First-principles data

Calculations on TiW₂CrN₄ (titanium tungsten chromium nitride) (space group P3m1, No. 156) (ordered P3m1 structure with 4% unlike-atom pairs) with DFT (PBEsol) yield an electronic density of states near the Fermi level (within about 0.4 eV) of 0.618 states/eV per atom, a spin polarisation in the vicinity of the Fermi level of 4.38 %, a maximum local spin moment of 0.231 Bohr magnetons and an energy relative to the P3m1 ordering with 9% unlike pairs of 27.99 meV/atom.
Calculations on CrZn intermetallic (space group P4/nmm, No. 129) with r2SCAN meta-GGA yield an electronic density of states near the Fermi level (within about 0.2 eV) of 0.678 states/eV per atom and an average vF of 2.910 10⁵ m/s.
Calculations on LiMgPtBi intermetallic (space group F4̄3m, No. 216) with DFT (PBEsol) yield a second-order elastic constant C44 of 38.57 GPa, a Poisson's ratio (Hill) of 0.370, a longitudinal wave speed cL in a polycrystal of 3.379 km s⁻¹, a polycrystalline shear wave velocity of 1.535 km s⁻¹ and a Debye temperature from elastic constants of 196.0 K.
Calculations on HfZrCu2Ga2 (space group P-6m2) (P-6m2 order with 50% unlike pairs) with HSE06 hybrid DFT yield an electronic density of states near the Fermi level (within about 0.4 eV) of 0.481 states/eV per atom.
With r2SCAN meta-GGA, we obtain for ordered Ba₀.₅Ca₀.₅TiO₃ (space group Cm, No. 8) a calculated minimum direct band gap of 2.796 eV.
Calculations on BaSr₂Ti₃O₉ (barium strontium titanium oxide) (space group P4/mmm, No. 123) (biaxially strained by +3% in the (100) plane, cell otherwise fixed) with HSE06 hybrid DFT yield a calculated energy band gap of 3.1 eV.
With HSE06+D3, we obtain for Ge2H8N2 (space group P21/c) a calculated energy band gap of 4.2 eV.
With r2SCAN meta-GGA, we obtain for ordered KTa₀.₅Nb₀.₅O₃ (space group Cm, No. 8) a cell volume per atom of 13 Å3/atom.
With r2SCAN meta-GGA, we obtain for GaAl3P3Sb (space group R3m) a second-order elastic constant C13 of 39.57 GPa, a second-order elastic constant C33 of 157.7 GPa, a second-order elastic constant C44 of 41.52 GPa, a Poisson's ratio (Hill) of 0.253, a Vickers hardness predicted by an empirical model of 7.002 GPa and a longitudinal wave speed cL in a polycrystal of 6.444 km s⁻¹.
Calculations on Fe₂Co₂Cu₅Au₃ intermetallic (space group Cm, No. 8) (biaxially strained by -1.5% in the (001) plane, cell otherwise fixed) with HSE12s yield a net magnetization of 0.9 Bohr magnetons per atom.
With HSE06 hybrid DFT, we obtain for iron trigallide (FeGa₃) (space group P4₂/mnm, No. 136) (+0.75% uniaxial deformation along [100]) a cell volume per atom of 16 Å3/atom. When unstrained FeGa3 (P42/mnm) is measured, the volume is 16.07 Å³/atom (diffraction).
Calculations on CrFe₂Ni₅ intermetallic (space group I4/mmm, No. 139) (biaxially strained by -3% in the (001) plane, cell otherwise fixed) with SCAN+rVV10 yield an electronic density of states near the Fermi level (within about 0.2 eV) of 0.840 states/eV per atom, a spin polarisation in the vicinity of the Fermi level of -3.95 % and a maximum local spin moment of 2.691 Bohr magnetons.
Calculations on Ni₃Pd₃AgBi intermetallic (space group Amm2, No. 38) (non-spin-polarized) with DFT (PBEsol) yield a cell volume per atom of 14 Å3/atom.
With MACE-MPA-0 (machine-learned potential), we obtain for post-aragonite strontium carbonate (space group Pmmn, No. 59) an E_form of -2.4 eV/atom. Experiment gives SrCO3 (Pnma) a formation enthalpy of -1218.4 kJ/mol (298 K).
With HSE12, we obtain for MgMnCoPt intermetallic (space group P4₂/mmc, No. 131) an electronic density of states near the Fermi level (within about 0.4 eV) of 0.313 states/eV per atom, a spin polarisation in the vicinity of the Fermi level of -33.57 % and a maximum local spin moment of 4.108 Bohr magnetons.
With PET-OMat-S (machine-learned potential), we obtain for Pd₂NiSn intermetallic (space group P4/nmm, No. 129) an E_form of -0.4 eV/atom.
Calculations on PdV₂S₂Se₄ (space group C2/m, No. 12) with HSE06+D3(BJ) yield a calculated energy band gap of 0.0 eV.
Calculations on ZrNbSe4 (space group P2/m) with HSE06 hybrid DFT yield a calculated energy band gap of 0.0 eV.
Calculations on lanthanum diantimonide (LaSb₂) (space group Cmmm, No. 65) (in the LaBi₂ lattice) with DFT (PBEsol) yield an electronic density of states near the Fermi level (within about 0.2 eV) of 0.475 states/eV per atom.
With rVV10, we obtain for CrMnSe₄ (chromium manganese selenide) (space group C2/m, No. 12) a compression modulus of 45 GPa.
Calculations on Al₂Si₄Se₁₁ (space group P1̄, No. 2) with DFT-LDA (remark: doubtful: it includes the strain energy of another functional's geometry) yield an E_form of -0.4 eV/atom.
With PET-OMat-S (machine-learned potential), we obtain for CuAl₆Sb₂ (copper aluminum antimonide) (space group P6̄2m, No. 189) a cell volume per atom of 20 Å3/atom.
With GW (G0W0 from HSE06), we obtain for ordered GeSb₂Se₀.₅Te₃.₅ (space group Pm, No. 6) (+3.38% shear, axes [010] and [001]) (remark: doubtful) a calculated energy band gap of 0.5 eV.
Calculations on Ti₅Co₂ intermetallic (space group C2/c, No. 15) (10 GPa) with DFT (PBEsol) yield a calculated energy band gap of 0.0 eV.